First-principles data

Task: estimate the PBEsol result for rhombohedral Cr3V3Ge2 (R32, rhombohedral).
Answer: calculated bandgap 0.00 eV

Q: What does HSE06 give for rhombohedral silver bismuth selenide (R-3m, rhombohedral)?
A: The calculated bandgap is 0.80 eV.
When AgBiSe2 (P-3m1) is measured, the band gap is 0.6 eV (at an unstated temperature).

Q: What does ωB97X give for trigonal AgAuCl6 (P312, trigonal) (under 0.5 GPa pressure) (remark: doubtful)?
A: The calculated bandgap is 5.51 eV.

Q: What does LDA give for 1T-niobium diselenide (+1.2% [11-20] uniaxial strain)?
A: The calculated bandgap is 0.00 eV.
As measured, unstrained NbSe2 (P63/mmc) has a band gap of 0 eV (a metal, no gap).

Q: What does HSE03 give for cubic Tl3Pu (Pm-3m, cubic)?
A: The calculated bandgap is 0.00 eV.

Q: What does r²SCAN give for tetragonal AgCs2Br7 (I4/mmm, tetragonal)?
A: The calculated bandgap is 0.68 eV.

Task: estimate the PBEsol result for cubic HgPb3S4 (P-43m, cubic).
Answer: calculated bandgap 0.00 eV

Task: estimate the MS2 result for tetragonal HfCs2ClBr5 (I4mm, tetragonal).
Answer: calculated bandgap 3.60 eV